Simulation summary

Ni5AuPt4 (P4/mmm), FM by DFT-PBEsol -> net spin moment 0.45 μB/atom
MnCaO2 (P4/mmm), moments aligned ↑↑↓↓ by WC -> net spin moment 0.00 μB/atom
MoCr4N3 (P63/mmc) by mBEEF -> net spin moment 0.00 μB/atom
GaFe5Mn2 (I4/mmm) by optB88-vdW -> net spin moment 1.18 μB/atom
ZrCoO3 (R-3) by DFT-HSE06 -> net spin moment 0.60 μB/atom
Heusler Co2VSi by DFT-r2SCAN -> net spin moment 0.75 μB/atom
SnFe2Mn (P4/mmm) by DFT-PBEsol -> net spin moment 0.28 μB/atom [experiment: SnFe2Mn (P63/mmc): saturation moment per atom 1.468 μB (polycrystal, 10 K)]
Mo4TaCo (Cmmm), lattice fixed to that of TiTaMo4 by AM05 -> net spin moment 0.32 μB/atom
FeCoB2 (P1) by DFT-r2SCAN (remark: doubtful) -> net spin moment 0.26 μB/atom
CuMnYSb2 (I-4m2) by vdW-DF (remark: not the ground state) -> net spin moment 0.68 μB/atom
GaCr (Pm-3m), uniaxial [111] strain of +0.8% by DFT-PBEsol -> net spin moment 0.00 μB/atom
MnPbBaO4 (I4mm) by PBEsol+SOC -> net spin moment 0.00 μB/atom
Cr2TiS6 (C2/m), uniaxial [010] strain of +0.75% by DFT (LDA) (remark: doubtful: the run may have ended in a false, metastable or unconverged electronic or spin state) -> net spin moment 0.00 μB/atom
IrFe4Ti (F-43m), moments aligned ↑↑↓↓ by DFT-r2SCAN -> net spin moment 0.00 μB/atom
CuCo3Al2 (P4/mmm) by DFT-HSE06 -> net spin moment 0.48 μB/atom
PtSnVSe6 (Cm), FM by mBEEF -> net spin moment 0.16 μB/atom
VCr3Cu2S8 (R-3m) by HSE12 -> net spin moment 0.66 μB/atom
Rb2NiF4 (I4/mmm), spins up-up-down by DFT-PBEsol -> net spin moment 0.10 μB/atom
Ru3Co2 (I4/mmm), +2.4% uniaxial strain along [001], other dimensions held by DFT-PBEsol (remark: doubtful) -> net spin moment 0.49 μB/atom
VMo3S8 (P-6m2) by rSCAN -> net spin moment 0.08 μB/atom
RhNiMnTa (I-4m2) by DFT-PBEsol -> net spin moment 0.00 μB/atom
Ni (Fm-3m), (110)-plane biaxial strain: +0.5% by DFT (LDA) -> net spin moment 0.57 μB/atom [experiment: unstrained Ni (Fm-3m): saturation moment per atom 0.606 μB (extrapolated to 0 K)]
AgNi3 (I4/mmm) by DFT-HSE06 (remark: doubtful: the run may have ended in a false, metastable or unconverged electronic or spin state) -> net spin moment 0.57 μB/atom
Ni3FeS4 (P-43m), (001)-plane biaxial strain: +3% by MGGAC (remark: doubtful) -> net spin moment 0.00 μB/atom